DFT results

| Formula | Symmetry | Case | observed | Functional | Result |
|---|---|---|---|---|---|
| tetragonal Ag₂ZnSiTe₄ | I-4, tetragonal | - | - | evGW0@r²SCAN | calculated smallest direct gap 1.615 eV |
| monoclinic Sr₆Bi₃IBr₂ | C2/m, monoclinic | - | - | TASK | calculated smallest direct gap 2.536 eV |
| monoclinic hafnium zirconium nickel sulfide HfZrNiS₄ | Cm, monoclinic | (001) plane strained biaxially by +1% | - | HSE06 | calculated smallest direct gap 0.922 eV; strain-induced change in total energy 1.808 meV/atom; ⟨σ_∥⟩ (tension positive) 1.514 GPa |
| LuAuTe2 | R-3m | - | - | r²SCAN0 | calculated smallest direct gap 3.104 eV |
| orthorhombic LaIBr₂ | Cmc2₁, orthorhombic | under uniaxial strain of -1% in the [100] direction | - | HSE06+D3(BJ) | calculated smallest direct gap 3.542 eV; strain-induced change in total energy 0.529 meV/atom; uniaxial stress (+ tensile, − compressive) -0.522 GPa |
| SiBiTe3 | P-31m | - | SiBiTe3 (R-3): band gap 0.25 eV (infrared absorption edge) | HSE06+D3 | calculated smallest direct gap 1.391 eV |
| tetragonal rubidium silver bromide RbAgBr₂ | P4/nmm, tetragonal | in the CsAgBr₂ lattice | - | DD-r²SCANH | calculated smallest direct gap 5.012 eV |
| trigonal lithium barium strontium phosphide Li₂BaSrP₂ | P-3m1, trigonal | - | - | HSE06 | calculated smallest direct gap 1.854 eV |
| tetragonal HgCdC₄N₄S₄ | I-4, tetragonal | - | band gap 3.27 eV | r²SCAN+SOC | calculated smallest direct gap 2.982 eV |
| gamma-Si3N4 | Fd-3m | - | band gap 5.05 eV | optB88-vdW | calculated smallest direct gap 3.569 eV |
| rhombohedral lithium strontium arsenide Li₄SrAs₂ | R-3m, rhombohedral | - | - | HSE06 | calculated smallest direct gap 2.118 eV; directional harmonic mean hole mass ⟨1/m_h*⟩⁻¹ 0.356 m_e |
| Sc3GaAlN5 | I4mm | on the lattice of Sc3InAlN5 | - | LDA | calculated smallest direct gap 0.376 eV |
| monoclinic GeO₂ | P2₁/c, monoclinic | in the TiO₂ lattice | unstrained GeO2 (rutile, P42/mnm): band gap 4.68 eV | DD-RSH-CAM | calculated smallest direct gap 4.242 eV |
| monoclinic K₂ZnCdSTe₂ | Cm, monoclinic | - | - | PBEsol+D3(BJ) | calculated smallest direct gap 1.838 eV |
| alpha-SnSe | Pnma | +1.6% uniaxial strain along [100] | unstrained SnSe (orthorhombic (GeS-type, Pnma)): smallest direct gap 1.07 eV (single crystal, 20 K, photoreflectance) | HSE06 | calculated smallest direct gap 1.346 eV |
| monoclinic Au₂HgGeS₂Te₂ | C2, monoclinic | - | - | optB88-vdW | calculated smallest direct gap 1.026 eV |